Computed values

At the HSEsol level, Al2W3O12 (Pbcn) (remark: the highest of several in any direction) shows a Γ-point LO phonon wavenumber of 1089 cm^-1. At the HSE06+D3 level, C15 TaCo2 (Fd-3m) shows a volume of 13.0 Å³/atom. Measurements on it find a volume of 12.59 Å³/atom (diffraction). At the r²SCAN-L level, marcasite-type RuSb2 shows a volume of 21.9 Å³/atom. Measurements on it find a volume of 21.05 Å³/atom (diffraction). At the PBE0 level, Cs2Hg6S7 (P42nm) shows a volume of 28.2 Å³/atom. Experiment gives it a volume of 27.62 Å³/atom (215 K, diffraction). At the LDA level, MnP-type IrSi shows a volume of 13.8 Å³/atom. In the lab, IrSi (Pnma) shows a volume of 13.99 Å³/atom (diffraction). At the r²SCAN+D4 level, KY(TeO3)2 (Pnma) shows a formation enthalpy of -2.07 eV/atom. According to PBE0, P-phase NaNbO3 (Pbcm) has a volume of 11.8 Å³/atom. Experimentally, NaNbO3 (Pbcm) has a volume of 11.89 Å³/atom (diffraction). According to r²SCAN with independent particles and HSE06's gap, where absorption reaches 1 per μm, K4Nb6O17 (Pna21) (on the r2SCAN structure) has a calculated optical bandgap (Eg^opt) of 4.56 eV. Experiment gives it a band gap of 3.3 eV (approximate value).